DFT results

monoclinic CuMnO₂ (-1.5% [010] uniaxial strain) was studied in DFT (PBEsol) (remark: doubtful), where its strain averaged over the two transverse directions equals 0.340 %.
CoAg in Pm-3m was studied in r2SCAN meta-GGA, where its magnetic moment equals 0.98 μB/atom.
Within DFT (PBE), ZnY₂SnS₆ in P-6m2 is found to have a volume of 24.2 A^3/atom.
Within PBE0@PBE, ordered In₀.₅Ga₀.₅P₀.₅As₀.₅ in R3m (-0.75% isotropic strain within the (0001) plane) is found to have a calculated energy band gap of 1.49 eV.
Within DFT (PBEsol), WMoO6 in I4/mmm (+1.5% biaxial strain in the (100) plane, other dimensions held) is found to have a mean nearest-neighbour (NN) spacing of 1.881 angstrom, a shortest bond length from W to its first coordination sphere of 1.846 angstrom and a maximum distance from W to its first-shell neighbors of 1.959 angstrom.
Within DFT-LDA, CdVO₃ in Cmmm is found to have a largest local magnetic moment (spin contribution) of 1.071 μB and an energy relative to the Cmcm phase of 307.6 meV per atom.
Within MACE-MPA-0 (machine-learned potential), Mg4ZnCdO6 in Pm is found to have a volume of 10.4 A^3/atom.
Within DFT (PBEsol), ordered AgGa₀.₅Al₀.₅S₂ in C2 is found to have a calculated energy band gap of 1.24 eV.
Within GFN1-xTB (tight binding), zinc blende Si₀.₅Ge₀.₅ (biaxially strained by -2.25% in the (001) plane, cell otherwise fixed) is found to have a min. optical phonon freq. at Γ (imag. as negative) of 360.2 cm^-1.
MgLuIn₃Zn₃ in P-4m2 was studied in DFT (PBEsol), where its calculated energy band gap equals 0.00 eV.
LuYAl₂O₆ in R32 (+1% isotropic strain within the (0001) plane) was studied in DFT (PBE), where its volume equals 10.4 A^3/atom.
Within DFT (PBEsol), InAuAlAs₃ in Cm is found to have a formation enthalpy of -0.04 eV atom⁻¹.
Within EAM (force field), Ta4NiAl11 in C222 (remark: doubtful: it relaxed to a cell whose proportions differ from the given one's by over 8%) is found to have a volume of 17.5 A^3/atom.
Al3B5N8 in Pmm2 was studied in rev-vdW-DF2, where its formation enthalpy equals -0.98 eV atom⁻¹.
InGa₅P₆ in P3m1 was studied in vdW-DF, where its formation enthalpy equals -0.37 eV atom⁻¹.
In experiments on ZnF2 (P42/mnm), the band gap is 7.0 eV. Within HSE06@PBE, rutile ZnF2 in P42/mnm is found to have a calculated minimum direct band gap of 6.098 eV.
HfSnS4 in P-3m1 (+0.8% biaxial strain in the (0001) plane) was studied in PBE+D3(BJ), where its min. optical phonon freq. at Γ (imag. as negative) equals 24.14 cm^-1.
Within r2SCAN meta-GGA, H3Cu2O3I in R-3m is found to have a volumetric mass density of 4.725 g/cm^3, a mean nearest-neighbour (NN) spacing of 1.369 angstrom, an a-axis lattice constant of 7.105 angstrom, a c of 14.71 angstrom and a mean I-site bond distance (CN = 3) of 2.331 angstrom.
Within MACE-MPA-0 (machine-learned potential), CsAlSe₂ in Fd-3m is found to have a volume of 39.8 A^3/atom.
Within r2SCAN meta-GGA, ordered InP₀.₂As₀.₄Sb₀.₄ in Cm (-3.6% isotropic strain within the (010) plane) is found to have a calculated minimum direct band gap of 0.236 eV.
TaNb3N4 in Pm was studied in PET-OMat-S (machine-learned potential), where its formation enthalpy equals -0.77 eV atom⁻¹.
Within revPBE+D3, ordered Sn₀.₅Ge₀.₅O₂ in Pmn2₁ (+1% [100] uniaxial strain) is found to have an electron band mass of 0.16 m_e.
When Ag (P63/mmc) is measured, the volume is 17.81 Å³/atom (diffraction). Within PW91, hcp Ag in P6₃/mmc (hexagonal close-packed starting structure) is found to have a volume of 17.7 A^3/atom.
Within DFT (PBEsol), IrNi₂Si₆ in Immm is found to have a DOS near E_F (about ±0.2 eV) of 0.158 states/eV per atom.